Simulation summary

crystal, space group, case, theory, remark, result, experiment
La4PtAu2Pb, Cm, -, DFT-HSE06, doubtful: it includes the strain energy of another functional's geometry, enthalpy of formation -0.89 eV atom⁻¹, -
L12 PdCu3, -, "Cr_Cu center, 1 in every 24 substituted", DFT-PBEsol, -, D(E) averaged from about 0.4 eV below to about 0.4 eV above EF 0.411 states/eV per atom; spin polarisation of the electronic states near the Fermi level 18.14 %; total magnetic moment per cell 3.185 Bohr magnetons; maximum spin magnetic moment on a single atom 2.939 Bohr magnetons, -
MnFe2Si, No. 225, -, DFT-PBEsol, -, unit cell dimension a 5.520 Å, "a = 5.663 Å (L2_1 full Heusler, 300 K, powder XRD)"
TiCuAl2, R-3m, "(11-20) surface, 5.6 Å film", HISS, doubtful: it includes the strain energy of another functional's geometry, γ_surf 1.28 J m-2, -
PtNiCu2Al6(010) slab, No. 8, 8.3 Å thick film, DFT-r2SCAN, -, γ_surf 1.45 J m-2, -
AgCu2, P-3m1, -, DFT-PBEsol, -, D(E) averaged from about 0.2 eV below to about 0.2 eV above EF 0.293 states/eV per atom; average vF 11.03 10⁵ m/s, -
Ir2PtGe4(001) slab, No. 12, 11.3 Å thick film, DFT-PBEsol, -, vacuum work function 4.75 eV, -
CoPd7, No. 12, "Fe_Co center, 1 in every 4 substituted", DFT-r2SCAN, -, D(E) averaged from about 0.4 eV below to about 0.4 eV above EF 0.988 states/eV per atom; spin polarisation of the electronic states near the Fermi level -35.14 %; total magnetic moment per cell 20.09 Bohr magnetons; maximum spin magnetic moment on a single atom 3.603 Bohr magnetons, -